When a 2D form of MoSnS4 (on the lattice of ZrSnS4) is calculated with LDA, the theoretical electronic band gap is 0.00 eV.
We ran PBE on WMoSi4 (space group P2, #3) (remark: doubtful: it includes the strain energy of another functional's geometry) and found that its formation energy from the elements is -0.37 eV per atom.
In experiments on TiO2 (rutile, P42/mnm), the formation enthalpy is -944.6 kJ/mol (298 K). When titania (space group P6422, #181) is calculated with PBE, the formation energy from the elements is -3.01 eV per atom.
When MnFePtNi (space group Pmmm, #47) (+3% uniaxial strain along [001], other dimensions held) is calculated with PBEsol, the mean density of states in a window of roughly ±0.4 eV centred on EF is 0.906 states/eV per atom, the largest local spin magnetic moment μ_spin is 3.185 Bohr magnetons and the uniaxial stress (tension positive) is 9.055 GPa.
We ran PET-OMat-S (machine-learned potential) on Pt2NiIn (space group C2/m, #12) and found that its formation energy from the elements is -0.21 eV per atom.
We ran LDA on titanium monofluoride (space group P42/mmc, #131) (at 10 GPa) and found that its lattice parameter along the a axis is 3.350 Å, its c lattice constant is 4.282 Å, its crystallographic density Dx is 4.620 g/cm3, its mean nearest-neighbour distance is 1.988 Å and its minimum pair distance r_min around Ti sites is 1.988 Å.
We ran PBE on a 2D form of W2MoS6 (+2.4% uniaxial strain along a shortest lattice vector) and found that its electron effective mass m* is 0.36 m_e.
We ran rev-vdW-DF2 on W4S3Se5 (space group P3m1) (-1% biaxial strain in the (0001) plane) and found that its volume is 19.3 Å³/atom.
We ran PET-MAD-S 1.6+D3(BJ) (machine-learned potential) on 4H-silicon carbide (started as P63mc (form 2)) and found that its E − E(R3m) is 2.38 meV atom⁻¹.
We ran PET-OMat-S (machine-learned potential) on Cd4Hg2SSe5 (space group P3m1, #156) and found that its lowest zone-center optical phonon frequency (negative if imaginary) is 18.55 cm⁻¹.
We ran PBE+D3(BJ) on Pd2Te2SeS (space group P3m1, #156) (P3m1 order with 38% unlike pairs) and found that its mean density of states in a window of roughly ±0.4 eV centred on EF is 0.460 states/eV per atom and its relative energy vs. the P3m1 ordering with 50% heteroatomic pairs is 11.39 meV atom⁻¹.
We ran vdW-DF on IrCoNiSi6 (space group P3m1) and found that its mean density of states in a window of roughly ±0.2 eV centred on EF is 0.236 states/eV per atom.
We ran BKS (force field) on silicon dioxide (space group Cc, #9) (-2.4% uniaxial strain along [010]) (remark: doubtful: it relaxed to a cell whose proportions differ from the given one's by over 8%) and found that its elastic strain energy is 1.570 meV atom⁻¹ and its uniaxial stress (tension positive) is -1.415 GPa.
Experiment gives Sr4PtO6 (R-3c) a volume of 14.81 Å³/atom (diffraction). We ran SevenNet-l3i5 (machine-learned potential) on Sr4PtO6 (space group R-3c) and found that its volume is 15.3 Å³/atom.
When Se2S (space group C2) (-3% biaxial strain in the (001) plane, other dimensions held) is calculated with r²SCAN+rVV10, the elastic strain energy is 5.140 meV atom⁻¹ and the average in-plane normal stress (+ tensile, − compressive) is -1.028 GPa.
We ran mBJ on CsRbCd2F6 (space group Fm-3m, #225) (-1% uniaxial strain along [111]) (remark: doubtful) and found that its hole effective mass mh* harmonically averaged over directions is 1.232 m_e.